DFT results

| Crystal | Symmetry | System | Theory | Remark | Result | experiment |
|---|---|---|---|---|---|---|
| Al3Cu4Ta | P4/mmm | - | DFT-r2SCAN | - | G_Hill 79.25 GPa; Young's modulus E in the Hill approximation 202.8 GPa; elastic modulus C11 231.5 GPa; elastic modulus C12 114.2 GPa; elastic modulus C13 126.1 GPa; elastic modulus C33 189.6 GPa | - |
| antifluorite Li2Te | Fm-3m | - | DFT-PBEsol | - | G_Hill 18.84 GPa; Young's modulus E in the Hill approximation 45.94 GPa; elastic modulus C11 48.14 GPa; elastic modulus C12 16.81 GPa; elastic modulus C44 21.32 GPa | - |
| Ir5Fe2Si | Pbam | - | MACE-MPA-0 (machine-learned potential) | not the ground state | G_Hill 125.0 GPa; Young's modulus E in the Hill approximation 326.9 GPa; Voigt-Reuss-Hill Poisson ratio ν_VRH 0.307; speed of sound (longitudinal, polycrystalline) 5.186 km s⁻¹; aggregate shear-wave velocity V_S 2.736 km s⁻¹; θ_D from the mean sound velocity 380.8 K | - |
| BiSbTe | Pnma | - | DFT-r2SCAN | - | G_Hill 14.38 GPa; Young's modulus E in the Hill approximation 35.09 GPa; Voigt-Reuss-Hill Poisson ratio ν_VRH 0.220; speed of sound (longitudinal, polycrystalline) 2.340 km s⁻¹; aggregate shear-wave velocity V_S 1.402 km s⁻¹ | - |
| MgZrAg | P4/nmm | - | PET-OMat-S (machine-learned potential) | - | G_Hill 32.59 GPa; Young's modulus E in the Hill approximation 83.69 GPa; elastic modulus C11 106.8 GPa; elastic modulus C12 35.42 GPa; elastic modulus C13 53.25 GPa; elastic modulus C33 83.51 GPa | - |
| CsRbCdFeH6 | P3m1 | - | PET-OMat-S (machine-learned potential) | - | G_Hill 13.42 GPa; Young's modulus E in the Hill approximation 33.19 GPa; elastic modulus C11 31.48 GPa; elastic modulus C12 13.96 GPa; elastic modulus C13 -1.14 GPa; elastic modulus C33 122.1 GPa | - |
| WCrCo6 | Pmm2 | - | PET-OMat-S (machine-learned potential) | - | G_Hill 124.7 GPa; Young's modulus E in the Hill approximation 313.7 GPa; maximum phonon frequency at Γ (simulation cell) 323.8 cm⁻¹; Voigt-Reuss-Hill Poisson ratio ν_VRH 0.258; speed of sound (longitudinal, polycrystalline) 5.901 km s⁻¹; aggregate shear-wave velocity V_S 3.369 km s⁻¹ | - |
| C10H12N4O5Se | P1 | - | rVV10 | - | G_Hill 8.35 GPa; Young's modulus E in the Hill approximation 22.21 GPa; Voigt-Reuss-Hill Poisson ratio ν_VRH 0.330 | - |
| RuNiIr6 | Cmmm | - | MACE-MPA-0 (machine-learned potential) | - | G_Hill 203.0 GPa; Young's modulus E in the Hill approximation 517.6 GPa; Voigt-Reuss-Hill Poisson ratio ν_VRH 0.275; speed of sound (longitudinal, polycrystalline) 5.802 km s⁻¹; aggregate shear-wave velocity V_S 3.233 km s⁻¹; θ_D from the mean sound velocity 444.4 K | - |
| Al2Y3Mg | P4/mmm | - | PET-MAD-S 1.6 (machine-learned potential) | - | G_Hill 34.44 GPa; Young's modulus E in the Hill approximation 85.19 GPa; elastic modulus C11 80.50 GPa; elastic modulus C12 41.41 GPa; elastic modulus C13 42.82 GPa; elastic modulus C33 71.00 GPa | - |
| Cu2CoTa | Pmmn | - | SevenNet-l3i5 (machine-learned potential) | - | G_Hill 29.64 GPa; Young's modulus E in the Hill approximation 83.97 GPa; Voigt-Reuss-Hill Poisson ratio ν_VRH 0.416; speed of sound (longitudinal, polycrystalline) 4.171 km s⁻¹; aggregate shear-wave velocity V_S 1.578 km s⁻¹; θ_D from the mean sound velocity 227.9 K | - |
| GdRhGa | C2/m | - | PET-OMat-S (machine-learned potential) | - | G_Hill 27.84 GPa; Young's modulus E in the Hill approximation 73.60 GPa; energy difference ΔE with respect to the P-62m phase 78.28 meV per atom; Voigt-Reuss-Hill Poisson ratio ν_VRH 0.322; speed of sound (longitudinal, polycrystalline) 3.474 km s⁻¹; aggregate shear-wave velocity V_S 1.780 km s⁻¹ | - |
| MnHf6As2 | P-62m | - | PET-OMat-S (machine-learned potential) | - | G_Hill 59.01 GPa; Young's modulus E in the Hill approximation 153.6 GPa; elastic modulus C11 201.8 GPa; elastic modulus C12 97.46 GPa; elastic modulus C13 97.68 GPa; elastic modulus C33 173.1 GPa | - |
| La8W2Te4SeS | C2/m | - | PET-OMat-S (machine-learned potential) | - | G_Hill 26.43 GPa; Young's modulus E in the Hill approximation 67.80 GPa; Voigt-Reuss-Hill Poisson ratio ν_VRH 0.283; speed of sound (longitudinal, polycrystalline) 3.565 km s⁻¹; aggregate shear-wave velocity V_S 1.962 km s⁻¹; θ_D from the mean sound velocity 205.6 K | - |
| Cr5Mo3 | P4/mmm | - | MACE-MPA-0 (machine-learned potential) | - | G_Hill 104.3 GPa; Young's modulus E in the Hill approximation 278.3 GPa; elastic modulus C11 490.1 GPa; elastic modulus C12 175.7 GPa; elastic modulus C13 178.9 GPa; elastic modulus C33 473.6 GPa | - |
| Sc4Ag2CuAl | R-3m | - | SevenNet-0 (machine-learned potential) | - | G_Hill 13.30 GPa; Young's modulus E in the Hill approximation 37.74 GPa; elastic modulus C11 100.0 GPa; elastic modulus C12 69.40 GPa; elastic modulus C13 61.92 GPa; elastic modulus C33 111.2 GPa | - |
| SnSr2Sb2 | Immm | - | PET-OMAD-S (machine-learned potential) | - | G_Hill 22.42 GPa; Young's modulus E in the Hill approximation 56.69 GPa; Voigt-Reuss-Hill Poisson ratio ν_VRH 0.265; speed of sound (longitudinal, polycrystalline) 3.510 km s⁻¹; aggregate shear-wave velocity V_S 1.986 km s⁻¹; θ_D from the mean sound velocity 208.4 K | - |
| SnAg2SbBi2 | Cm | - | PET-MAD-S 1.6 (machine-learned potential) | doubtful: it relaxed to a cell whose proportions differ from the given one's by over 8% | G_Hill 6.50 GPa; Young's modulus E in the Hill approximation 18.86 GPa; Voigt-Reuss-Hill Poisson ratio ν_VRH 0.450; speed of sound (longitudinal, polycrystalline) 2.870 km s⁻¹; aggregate shear-wave velocity V_S 0.862 km s⁻¹; θ_D from the mean sound velocity 96.73 K | - |
| Zr2TiN | Immm | - | MACE-MPA-0 (machine-learned potential) | - | G_Hill 63.82 GPa; Young's modulus E in the Hill approximation 164.6 GPa; Voigt-Reuss-Hill Poisson ratio ν_VRH 0.290; speed of sound (longitudinal, polycrystalline) 6.041 km s⁻¹; aggregate shear-wave velocity V_S 3.286 km s⁻¹; θ_D from the mean sound velocity 423.1 K | - |
| IrPt5Ge3 | Amm2 | - | PET-OMat-S (machine-learned potential) | - | G_Hill 20.45 GPa; Young's modulus E in the Hill approximation 59.02 GPa; Voigt-Reuss-Hill Poisson ratio ν_VRH 0.443; speed of sound (longitudinal, polycrystalline) 3.512 km s⁻¹; aggregate shear-wave velocity V_S 1.125 km s⁻¹; θ_D from the mean sound velocity 151.9 K | - |
| Na3AsS4 | I-42m | - | PET-OMAD-S (machine-learned potential) | doubtful: it relaxed to a cell whose proportions differ from the given one's by over 8% | G_Hill 7.01 GPa; Young's modulus E in the Hill approximation 19.07 GPa; elastic modulus C11 38.76 GPa; elastic modulus C12 17.56 GPa; elastic modulus C13 20.71 GPa; elastic modulus C33 21.30 GPa | - |
| PbIr2 | Pnma | on the lattice of Ir2Sn | SevenNet-0 (machine-learned potential) | - | G_Hill 36.60 GPa; Young's modulus E in the Hill approximation 103.8 GPa; Voigt-Reuss-Hill Poisson ratio ν_VRH 0.418; speed of sound (longitudinal, polycrystalline) 3.607 km s⁻¹; aggregate shear-wave velocity V_S 1.356 km s⁻¹; θ_D from the mean sound velocity 180.1 K | - |
| NiAs-type PtBi | P63/mmc | - | PET-OMat-S (machine-learned potential) | - | G_Hill 30.41 GPa; Young's modulus E in the Hill approximation 83.35 GPa; elastic modulus C11 141.0 GPa; elastic modulus C12 89.79 GPa; elastic modulus C13 77.60 GPa; elastic modulus C33 198.5 GPa | - |
| fcc lithium | - | - | MACE-MPA-0 (machine-learned potential) | - | G_Hill 3.91 GPa; Young's modulus E in the Hill approximation 10.65 GPa; E − E_bcc 5.62 meV per atom; Voigt-Reuss-Hill Poisson ratio ν_VRH 0.362 | Li (Im-3m): Poisson's ratio 0.346 (Voigt-Reuss-Hill average of measured elastic constants); Li (bcc, Im-3m): Young's modulus 11.5 GPa; Li (phase not stated): shear modulus 4.24 GPa (83 K) |